Calculated properties

Compound	Symmetry	Case	experiment	Method	Remark	Result
Ni5Pd30B4	I4/m	-	-	DFT (PBEsol)	the magnetic order is undecided	largest atomic moment 0.89 μB; magnetisation 0.16 T; size of the spin polarisation at Fermi level 51 %; lead of parallel spins over the best other order 2 meV per magnetic atom
CaTa2Ni4	I4/mmm	-	-	r2SCAN meta-GGA	-	density 9.93 g/cm³; energy above competing phases 234 meV/atom; cohesive energy 5.27 eV/atom; states at Fermi level 0.74 per eV per atom
CoS	P1, triclinic	treated as non-magnetic	CoS (P63/mmc): volume 12.66 Å³/atom (diffraction)	r2SCAN+rVV10	-	volume 14 Å³ per atom
SiNH	Pmn21	-	-	r2SCAN meta-GGA	-	net magnetic moment 0.0 μB per atom